Computed values

Within PET-OMat-S (machine-learned potential), Au8Cd3 (space group C2/m) is found to have an average volume per atom of 18.7 A^3/atom.
Mn$_{2}$CaCs$_{2}$Te$_{4}$ (space group C2/m, monoclinic) ((010) plane strained biaxially by +2.4%) was studied in PBEsol, where its average volume per atom equals 35.8 A^3/atom.
Sr2ZrHfO6 (space group C2/m) was studied in HSE06, where its average volume per atom equals 13.8 A^3/atom.
Within EAM (force field), Cu$_{3}$Zr$_{5}$ (space group P4/mmm, tetragonal) ((001) plane strained biaxially by +0.5%) is found to have an average volume per atom of 19.1 A^3/atom.
Pt$_{4}$SiGe$_{3}$ (space group Pm, monoclinic) ((100) plane strained biaxially by +1%) was studied in MACE-MPA-0 (machine-learned potential), where its average volume per atom equals 16.5 A^3/atom.
Within PET-MAD-S 1.6+D3(BJ) (machine-learned potential), C$_{19}$H$_{14}$F$_{6}$N$_{2}$ (space group P$\bar{1}$, triclinic) (at 0.5 GPa) is found to have an average volume per atom of 9.7 A^3/atom. In experiments on C19H14F6N2 (P-1) at ambient pressure, the volume is 10.38 Å³/atom (90 K, diffraction).
Within TPSS, 2H-silver aluminum oxide is found to have an average volume per atom of 11.2 A^3/atom. In the lab, it shows a volume of 11.09 Å³/atom (diffraction).
In$_{8}$W (space group I4/mmm, tetragonal) was studied in HSEsol, where its average volume per atom equals 22.6 A^3/atom.
Within r2SCAN+D3(BJ), Pt$_{5}$SSe$_{4}$Te$_{5}$ (space group P3m1, trigonal) ((0001) plane strained biaxially by +1%) is found to have an average volume per atom of 22.2 A^3/atom.
CdZnLa$_{4}$As$_{8}$ (space group I$\bar{4}$2m, tetragonal) was studied in PBEsol, where its average volume per atom equals 23.8 A^3/atom.
Within HISS+SOC, Ag$_{2}$NaRbSe$_{2}$ (space group C2/m, monoclinic) is found to have an average volume per atom of 35.7 A^3/atom.
stannite HgCu$_{2}$SiTe$_{4}$ (at 2 GPa) was studied in HSE06, where its average volume per atom equals 27.2 A^3/atom.
Co$_{2}$CaSi$_{2}$ (space group I4/mmm, tetragonal) was studied in MS0, where its average volume per atom equals 14.7 A^3/atom.
Within EAM (force field), Pt$_{2}$CoFe$_{3}$ (space group P2/m, monoclinic) ((010) plane strained biaxially by -2.4%) is found to have an average volume per atom of 12.0 A^3/atom.
Ga$_{2}$PbAu$_{2}$ (space group P6$_{3}$/mmc, hexagonal) was studied in MACE-MPA-0 (machine-learned potential), where its average volume per atom equals 22.8 A^3/atom.
Within HSE12s, LaSnO (space group P4/nmm) is found to have an average volume per atom of 23.3 A^3/atom.